Simulation summary

We ran r²SCAN on Fe5Ni3 intermetallic in No. 155 and found that its density of states within about 0.2 eV of the Fermi level is 0.692 states/eV per atom, its spin polarisation near the Fermi level is -61.33 % and its largest spin moment on one atom is 2.992 μB. We ran optB88-vdW on ordered Hf0.5Ti0.5SeTe in No. 156 (-2% equibiaxial strain in (0001)) and found that its density of states within about 0.2 eV of the Fermi level is 0.324 states/eV per atom, its energy relative to the unstrained cell is 7.872 meV/atom and its mean in-plane stress, positive in tension is -2.245 GPa. When hexagonal close-packed titanium (uniaxial strain ε = +0.5% along [11-20]) is calculated with r²SCAN, the lowest optical phonon at the zone centre (negative if imaginary) is 147.0 cm⁻¹. When HfMoCo4 intermetallic in No. 216 is calculated with MS-PBEl, the density of states within about 0.2 eV of the Fermi level is 1.580 states/eV per atom. We ran PET-MAD-S 1.6 (machine-learned potential) on the potassium mercury fluoride KHgF in No. 129 and found that its volume is 24.2 Å³/atom. When ordered GaP0.4As0.4Sb0.2 in No. 160 is calculated with SCAN+rVV10, the energy of formation is -0.30 eV/atom. When Rb2ZrClI5 in No. 107 is calculated with HSE, the density is 3.935 g/cm³, the mean distance to the nearest neighbour is 3.038 Å, the lattice constant a is 8.359 Å, the lattice constant c is 11.26 Å and the mean distance from I to its nearest neighbour is 2.870 Å. We ran r2SCAN+D4+SOC on ordered Ba0.5Sr0.5AgP in No. 164 and found that its energy of formation is -0.88 eV/atom. We ran GGA-PBEsol on the beryllium mercury zinc selenide BeHg2Zn2Se5 in No. 119 and found that its energy of formation is -0.47 eV/atom. When Hf2MoAg intermetallic in No. 123 is calculated with r2SCAN+SOC, the volume is 18.9 Å³/atom. We ran GGA-PBEsol on Al7PAs4Sb2 in R3m (remark: without LO-TO splitting) and found that its top optical phonon is 427 cm-1. We ran rVV10 on spinel copper(II) gallate in No. 227 and found that its net moment is 0.14 μB/atom. We ran rVV10 on 3R-indium(II) selenide (uniaxial strain ε = -1% along [1-100]) and found that its energy relative to the unstrained cell is 0.473 meV/atom and its uniaxial stress, positive in tension is -0.493 GPa. We ran GGA-PBEsol on Ba3SiO5 in P-43m and found that its static permittivity is 15.9. We ran r2SCAN+D3(BJ) on 1T-stannic selenide in No. 164 (+3% equibiaxial strain in (0001)) and found that its energy relative to the unstrained cell is 17.42 meV/atom and its mean in-plane stress, positive in tension is 3.392 GPa. We ran WC on Hf2N (dihafnium nitride) in No. 141 (remark: doubtful: it includes the strain energy of another functional's geometry) and found that its energy relative to the P-3m1 structure is 9.44 meV/atom. When the cesium vanadium selenide CsVSe2 in No. 15 is calculated with PET-OMat-S (machine-learned potential), the bulk modulus is 15 GPa. We ran r²SCAN on ordered Sc0.5Al0.5N in No. 65 and found that its highest zone-centre vibration of the computed cell is 792.2 cm⁻¹. We ran GGA-PBEsol on SiCN2 in No. 31 (+1% equibiaxial strain in (001)) and found that its lowest optical phonon at the zone centre (negative if imaginary) is 137.5 cm⁻¹, its mean electronic relative permittivity is 5.671 and its long-wavelength refractive index (mean over directions) is 2.381. We ran LDA on GeSi10C in P3m1 and found that its energy of formation is 0.18 eV/atom. We ran GGA-PBEsol on ordered SrNiSi2.5Ge0.5 in No. 38 (at a pressure of 6 GPa) and found that its volume is 16.1 Å³/atom. When Ga5P2As3 in Imm2 is calculated with r2SCAN0, the computed smallest direct gap is 2.698 eV. As measured, GaAs0.6P0.4 (alloy, F-43m) has a band gap of 1.91 eV (300 K). When ordered Ga0.75Al0.25P0.5Sb0.5 in No. 25 is calculated with r²SCAN (remark: without LO-TO splitting), the top optical phonon is 394 cm-1. When VRuCuAu intermetallic in No. 47 is calculated with PBEsol+SOC, the density of states within about 0.2 eV of the Fermi level is 0.652 states/eV per atom, the largest spin moment on one atom is 1.043 μB and the largest orbital moment on one atom, in size is 0.014 μB. We ran PET-OMat-S (machine-learned potential) on AlB2PAs2 in Imm2 and found that its energy of formation is -0.13 eV/atom. When MgSc3Ag2 in P4/mmm is calculated with GGA-PBEsol, the energy of formation is -0.21 eV/atom. We ran MACE-MPA-0 (machine-learned potential) on ordered Mg0.5Zn0.5Zr3O in No. 225 and found that its elastic Debye temperature is 379.6 K. When Ti3Ru intermetallic in No. 71 is calculated with r²SCAN, the lattice constant a is 3.099 Å, the lattice constant b is 4.483 Å, the lattice constant c is 9.025 Å, the density is 6.482 g/cm³ and the mean distance to the nearest neighbour is 2.613 Å. When B3As2Sb in No. 44 (uniaxial strain ε = +3% along [010]) is calculated with MACE-MPA-0 (machine-learned potential), the energy relative to the unstrained cell is 7.136 meV/atom and the uniaxial stress, positive in tension is 4.975 GPa. When ordered BeS0.5Se0.5 in No. 115 (at a pressure of 8 GPa) is calculated with HSE12s, the computed band gap is 3.18 eV. We ran GGA-PBEsol on ordered Ta0.25Nb0.75B in No. 8 and found that its lowest optical phonon at the zone centre (negative if imaginary) is 189.3 cm⁻¹. When NaAgGa2S2Te2 in C2 is calculated with DD-RSH-CAM, the computed band gap is 2.58 eV.